Calculated properties

Crystal  Space group  System  measured  Functional  Remark  Result
PdAlO2  R-3m  -  -  BEEF-vdW  without LO-TO splitting  ω_max(Γ) 721 cm-1
ordered In₀.₂₅Al₀.₇₅As  #156  -  -  GFN1-xTB (tight binding)  -  V/N 22.7 A^3/atom
AgZn₃Ca₆Ba₂  #107  -  -  PET-OMAD-S (machine-learned potential)  -  Hill-averaged shear modulus GH 14.18 GPa; Young's modulus E in the Hill approximation 35.09 GPa; maximum phonon frequency at Γ (simulation cell) 176.2 cm-1; BaCa₃Zn₂–BaCa₃Ag₂ mixing energy (P4mm endmembers as reference) -0.179 meV atom⁻¹; ν (Hill average) 0.237; polycrystalline longitudinal sound velocity 3.395 km/s
Au₅ZrP  #123  -  -  HSE06  -  density of states within about 0.2 eV of the Fermi energy 0.446 states/eV per atom
In3Ga2AsSb4  R3m  -  -  PET-MAD-S 1.6 (machine-learned potential)  -  wavenumber of the lowest-lying optical phonon at the Brillouin zone centre (negative if imaginary) 28.10 cm-1; average lattice thermal conductivity at 300 K 10.66 W/m·K; phonon thermal conductivity perpendicular to the c-axis at 300 K 11.91 W/m·K; isotropic average of the lattice thermal conductivity tensor at 300 K in the absence of isotopic disorder 10.73 W/m·K
Y2SiSe  P4/mmm  -  -  HSE06  without LO-TO splitting  ω_max(Γ) 282 cm-1
Ni2In3  P-3m1  -  volume = 17.65 Å³/atom (diffraction)  r²SCAN+rVV10  -  V/N 17.4 A^3/atom
CuSi₂  #225  -  -  OFR2  -  ΔEf 0.22 eV atom⁻¹
RuRb₂O₂Cl₄  #139  -  -  HSE06  -  computed Eg^dir 3.122 eV
tetragonal double perovskite TaYBa₂O₆  -  -  -  r2SCAN  -  wavenumber of the lowest-lying optical phonon at the Brillouin zone centre (negative if imaginary) 25.02 cm-1
ordered In₀.₇₅Al₀.₂₅As  #25  -  -  HSE06  -  computed band gap 0.87 eV
ordered Sc₀.₇₅In₀.₂₅N  #139  3 GPa  -  PET-OMat-S (machine-learned potential)  -  V/N 11.7 A^3/atom
Y₂SbSe  #166  at the lattice parameters of Sc₂SbSe  -  WC  -  computed band gap 0.00 eV
Al₂Ga₄Sb₃As₃  #115  -  -  LAK  -  directionally averaged hole effective mass (harmonic mean) 0.150 mₑ
ZnSbAs  #156  -  -  PBEsol  -  compression modulus 69 GPa
InCr₂  #139  -  -  HSE06  -  compression modulus 178 GPa